DFT results

Q: What does r²SCAN give for a (100) thin film of HfAgZn (around 8 Å in thickness, indices relative to the ordered structure's axes)?
A: The average DOS within approximately ±0.2 eV of the Fermi level is 0.777 states/eV per atom.

Task: estimate the optB86b-vdW result for the (110) surface of Rh8Sn in I4/mmm (11.5 Å film).
Answer: average DOS within approximately ±0.2 eV of the Fermi level 1.577 states/eV per atom

Task: estimate the r²SCAN result for a (100) slab of tetragonal Hf₃NbCN₂ in I4mm, #107 (d_slab = 11.2 Å).
Answer: average DOS within approximately ±0.2 eV of the Fermi level 0.435 states/eV per atom

Task: estimate the GGA-PBEsol result for a (100) slab of monoclinic WTiSiGe₃ in C2, #5 (d_slab = 8.4 Å).
Answer: average DOS within approximately ±0.2 eV of the Fermi level 0.520 states/eV per atom

Q: What does r2SCAN+SOC give for the (0001) surface of VMo6 in R-3m (6.3 Å film)?
A: The average DOS within approximately ±0.2 eV of the Fermi level is 0.942 states/eV per atom.

Q: What does v2-sregTM give for a (112̄0) slab of trigonal MgYPt₂Si₂ in P3̄m1, #164 (d_slab = 10.5 Å)?
A: The average DOS within approximately ±0.2 eV of the Fermi level is 0.522 states/eV per atom.

Q: What does rev-vdW-DF2 give for a (112̄0) slab of rhombohedral NiAgAl₃ in R3m, #160 (d_slab = 8.5 Å)?
A: The average DOS within approximately ±0.2 eV of the Fermi level is 0.501 states/eV per atom.

Task: estimate the optB88-vdW result for a (0001) slab of hexagonal ZrCu₃ in P6₃/mmc, #194 (d_slab = 8.4 Å).
Answer: average DOS within approximately ±0.2 eV of the Fermi level 0.761 states/eV per atom

Task: estimate the r²SCAN result for a (001) slab of monoclinic vanadium tetraphosphide in C2/m, #12 (d_slab = 9.8 Å).
Answer: average DOS within approximately ±0.2 eV of the Fermi level 0.379 states/eV per atom

Task: estimate the r²SCAN result for orthorhombic TaNb₂ in Cmmm, #65.
Answer: average DOS within approximately ±0.2 eV of the Fermi level 1.401 states/eV per atom

Q: What does OFR2 give for a (100) slab of tetragonal SrCuGaN in P4/nmm, #129 (d_slab = 15.0 Å)?
A: The average DOS within approximately ±0.2 eV of the Fermi level is 0.337 states/eV per atom.

Task: estimate the LDA result for nickel.
Answer: average DOS within approximately ±0.2 eV of the Fermi level 1.702 states/eV per atom, average Fermi velocity 2.780 10⁵ m/s, spin polarization near the Fermi level -79.41 % and largest single-site spin moment (m_max) 0.622 μ_B
When Ni (Fm-3m) is measured, the ordered moment is 0.6 μB (for Ni, reduced to saturation at 0 K).